Computed values

According to GW (G₀W₀@PBE), trigonal gallium aluminum antimonide (Ga$_2$AlSb$_3$) (P3m1) has a theoretical electronic band gap of 0.7 eV.
At the vdW-DF2 level, hexagonal potassium antimonide (K$_3$Sb) (P6$_3$/mmc) (1 GPa) shows an average volume per atom of 42 A^3/atom. Measurements on K3Sb (P63/mmc) at ambient pressure find a volume of 42.02 Å³/atom (diffraction).
At the EAM (force field) level, hexagonal ordered W$_{0.5}$Mo$_{0.5}$Co$_3$ (P-6m2) (-2% [11-20] uniaxial strain) shows an average volume per atom of 12 A^3/atom.
At the DFT (LDA) level, tetragonal niobium nitride (NbN) (I4$_1$md) shows an average volume per atom of 11 A^3/atom. Experimentally, NbN (Fm-3m) has a volume of 10.57 Å³/atom (diffraction).
According to DFT-PBE, InGaScAlO6 (Cm) (-1.2% biaxial strain in the (001) plane) has a directionally averaged hole effective mass (harmonic mean) of 2.676 m_0.
According to DFT-PBEsol, monoclinic Ga$_3$NPAs (Cm) (under biaxial strain of -1% in the (001) plane) has a d$_{max}$ from Ga to its first coordination shell of 2.417 Å and a strain along the (001) plane normal of 0.833 %.
At the DFT-PBEsol level, tetragonal hafnium tin oxide (HfSn$_2$O$_6$) (I4/mmm) shows a heat of formation of -2.2 eV per atom.
At the PBEsol0 level, monoclinic Ga$_2$AlBAs$_4$ (Pm) shows a theoretical min. direct gap of 2.003 eV.
According to DFT (LDA), Bi2Sr2MgCu2O8 (I4/mmm) has a heat of formation of -2.0 eV per atom.
According to GLLB-SC, cubic lead zirconium oxide (PbZrO$_3$) (Pm-3m) (keeping the PbTiO$_3$ lattice) has a directionally averaged hole effective mass (harmonic mean) of 0.460 m_0.
At the PET-OMat-S+D3(BJ) (machine-learned potential) level, tetragonal cadmium zinc sulfide (Cd$_6$ZnS$_7$) (I-4m2) shows a heat of formation of -0.7 eV per atom.
At the DFT-PBEsol level, zinc-blende ZnS (F-43m) shows an arithmetic mean of the Voigt and Reuss shear moduli of 35.05 GPa, a Young's modulus E in the Hill approximation of 91.69 GPa, an elastic constant C$_{11}$ of 108.0 GPa, an elastic constant C$_{12}$ of 65.30 GPa and an elastic constant C$_{44}$ of 48.85 GPa. In the lab, it shows a shear modulus of 31.5 GPa (sphalerite, 298 K, isotropic average), a Young's modulus of 74.5 GPa (zinc blende), a C11 of 107.9 GPa (cubic, single crystal, 298 K), a C12 of 65.3 GPa (cubic, 293 K) and a C44 of 46.1 GPa (at room temperature, on a single crystal).
At the PW91 level, CrFeSeTe (P3m1) shows a mean magnitude of the group velocity on the Fermi surface of 3.128 10⁵ m/s and a largest local magnetic moment (spin contribution) of 2.870 μB.
According to DFT-r2SCAN, trigonal GeSi$_3$C$_3$Sn (P3m1) has a DOS near E$_F$ (about ±0.2 eV) of 0.192 states/eV per atom.
According to DFT-PBEsol, tetragonal ordered W$_{0.5}$Mo$_{0.5}$O$_3$ (P4mm) (under biaxial strain of +2% in the (001) plane) has a strain energy E$_s$ of 14.29 meV per atom and a mean biaxial stress (tension positive) of 8.331 GPa.
According to DFT-r2SCAN, rock-salt KBr has an average volume per atom of 36 A^3/atom. As measured, it has a volume of 35.94 Å³/atom (diffraction).
At the DFT-PBE level, fcc Rh shows a DOS near E$_F$ (about ±0.2 eV) of 1.177 states/eV per atom and a mean magnitude of the group velocity on the Fermi surface of 6.749 10⁵ m/s.
According to DFT-PBEsol, rhombohedral ordered Mg$_{0.5}$Zn$_{0.5}$SnO$_3$ (R3) has an a of 5.291 Å, a length of lattice vector c of 14.09 Å, a mass density of 6.168 g/cm³, an average nearest-neighbor distance of 2.036 Å, a minimum first-shell distance around Zn of 2.031 Å and a d$_{max}$ from Zn to its first coordination shell of 2.031 Å.
At the PET-OMat-S (machine-learned potential) level, orthorhombic Ir-Co compound IrCo$_2$ (Immm) shows an arithmetic mean of the Voigt and Reuss shear moduli of 130.8 GPa, a Young's modulus E in the Hill approximation of 273.5 GPa, a Poisson's ratio (Hill) of 0.046, a polycrystalline longitudinal sound velocity of 4.370 km s⁻¹, a transverse acoustic velocity v$_T$ in polycrystalline form of 3.015 km s⁻¹ and a Debye characteristic temperature from elastic data of 427.5 K.
At the PBE+D3(BJ) level, tetragonal calcium selenide (CaSe$_2$) (I4/mmm) (+3% strain along [001], no Poisson relaxation) (remark: without LO-TO splitting) shows a highest phonon wavenumber at q = 0 (without LO–TO splitting) of 249 cm⁻¹.
At the DFT-r2SCAN level, monoclinic zirconium titanium nitride (ZrTi$_6$N$_7$) (C2/m) shows an a of 13.27 Å, a length of lattice vector b of 3.034 Å, a length of lattice vector c of 7.449 Å, a mass density of 5.693 g/cm³, an average nearest-neighbor distance of 2.103 Å and a conventional unit cell angle β of 112.1 °.
According to PET-OMAD-S (machine-learned potential), cubic Au-Al compound Au$_3$Al (Pm-3m) (keeping the Au$_3$Mg lattice) has a B$_0$ of 135 GPa.
At the DFT (LDA) level, monoclinic tungsten carbide (W$_6$C$_5$) (C2/m) shows a DOS near E$_F$ (about ±0.4 eV) of 0.340 states/eV per atom.
At the DFT-PBE level, Mg2Cd2Se3Te (Cm) (+1.2% biaxial strain in the (001) plane) shows a strain energy E$_s$ of 1.359 meV per atom and a mean biaxial stress (tension positive) of 0.622 GPa.
At the DFT (LDA) level, tetragonal BiPS$_4$ (I-4) (keeping the InPS$_4$ lattice) shows an average nearest-neighbor distance of 2.145 Å and an average nearest-neighbor distance at the 4-coordinate Bi site of 2.690 Å.
According to DFT (LDA), hexagonal Hf$_3$Co$_3$GeSi$_2$ (P-6) (applied [11-20]–[0001] shear of +6.75%) has a DOS near E$_F$ (about ±0.2 eV) of 0.678 states/eV per atom and a largest local magnetic moment (spin contribution) of 0.000 μB.
According to DFT-r2SCAN, cubic ordered BaZr$_{0.5}$Ti$_{0.5}$O$_3$ (Fm-3m) has an average volume per atom of 14 A^3/atom.
According to LAK, hexagonal Fe-Co-Pt compound FeCo$_2$Pt (P-6m2) (keeping the FeCo$_2$Ni lattice) has a DOS near E$_F$ (about ±0.2 eV) of 0.534 states/eV per atom, a mean magnitude of the group velocity on the Fermi surface of 4.526 10⁵ m/s, a spin polarization P close to the Fermi level of -57.69 % and a largest local magnetic moment (spin contribution) of 2.729 μB.
According to DFT (LDA), cubic perovskite SrTiO$_3$ (+1% [111] uniaxial strain) (remark: doubtful) has a lowest zone-centre optic mode frequency (negative when imaginary) of -72.25 cm⁻¹.
According to DFT (LDA), rhombohedral titanium carbide (Ti$_8$C$_5$) (R-3m) has a DOS near E$_F$ (about ±0.4 eV) of 0.515 states/eV per atom.
According to rev-vdW-DF2, trigonal TiPtP$_2$F$_2$ (P3m1) (1.5 GPa) (remark: doubtful: the gap is so narrow that the bands may be crossed or inverted) has a theoretical min. direct gap of 0.886 eV.
At the MACE-MPA-0 (machine-learned potential) level, monoclinic ordered Sn$_{0.375}$Si$_{0.125}$Ge$_{0.5}$ (Cm) (under biaxial strain of +0.5% in the (001) plane) shows a strain energy E$_s$ of 0.347 meV per atom and a mean biaxial stress (tension positive) of 0.403 GPa.